First-principles data

Q: What does r²SCAN give for TiCo2Si (space group Fm-3m)?
A: The E_f is -0.69 eV atom⁻¹.
In experiments on TiCo2Si (Fm-3m), the formation enthalpy is -245 kJ/mol (give or take 0.018, at 298 K, by direct synthesis calorimetry).

Q: What does HSE06 give for NbNi3 (space group Pmmn)?
A: The E_f is -0.22 eV atom⁻¹.
When it is measured, the formation enthalpy is -130 kJ/mol (give or take 0.049, by calorimetry).

Task: estimate the HSEsol result for alamosite (lead metasilicate).
Answer: E_f -2.28 eV atom⁻¹
In experiments on it, the formation enthalpy is -273.83 kcal/mol, or -2.3749 eV/atom (alamosite).

Task: estimate the r2SCAN+D3 result for MnP-type platinum silicide.
Answer: E_f -0.71 eV atom⁻¹
Experiment gives PtSi (Pnma) a formation enthalpy of -120 kJ/mol (298.15 K).

Task: estimate the revPBE result for monoclinic thallium gallium diselenide (space group C2/c) (remark: it relaxed far from the starting structure).
Answer: E_f -0.58 eV atom⁻¹

Task: estimate the HSE06 result for awaruite (Ni3Fe).
Answer: E_f -0.24 eV atom⁻¹

Task: estimate the r2SCANh result for rock-salt terbium nitride.
Answer: E_f -1.94 eV atom⁻¹
Measurements on it find a formation enthalpy of -350 kJ/mol (powder, 298 K, oxide melt solution calorimetry).

Task: estimate the optB88-vdW result for Ru2VGe (space group Fm-3m).
Answer: E_f -0.31 eV atom⁻¹

Task: estimate the r2SCAN0 result for half-Heusler SnPdHf.
Answer: E_f -0.94 eV atom⁻¹

Task: estimate the optB86b-vdW result for sodium oxide (Na2O) (space group Fm-3m).
Answer: E_f -1.33 eV atom⁻¹
Experiment gives Na2O (Fm-3m) a formation enthalpy of -414.22 kJ/mol, or -1.431 eV/atom (298.15 K).

Q: What does r²SCAN give for sodium trihydrogen selenite (NaH3Se2O6) (space group P21/c)?
A: The E_f is -1.08 eV atom⁻¹.
Experiment gives it a formation enthalpy of -1316.6 kJ/mol (single crystal, 298.15 K, solution/reaction calorimetry).

Q: What does AM05 give for EuLiPSe4 (space group Ama2)?
A: The E_f is -0.90 eV atom⁻¹.

Q: What does r2SCANh give for iron monoaluminide (FeAl) (space group Pm-3m)?
A: The E_f is -0.18 eV atom⁻¹.
Experiment gives FeAl (Pm-3m) a formation enthalpy of -50 kJ/mol (thermochemical measurement).

Q: What does BLYP give for Bi4Pd3Ce3 (space group I-43d)?
A: The E_f is -0.78 eV atom⁻¹.

Task: estimate the r2SCAN+rVV10, corrected for spin-orbit coupling result for PtSe2 (space group P-3m1).
Answer: E_f -0.43 eV atom⁻¹

Q: What does PBE+D3 give for gold monoselenide (AuSe) (space group C2/m)?
A: The E_f is -0.04 eV atom⁻¹.
Experiment gives it a formation enthalpy of -8.361 kJ/mol, or -0.04333 eV/atom (powder, 298.15 K, EMF of solid-state galvanic cells).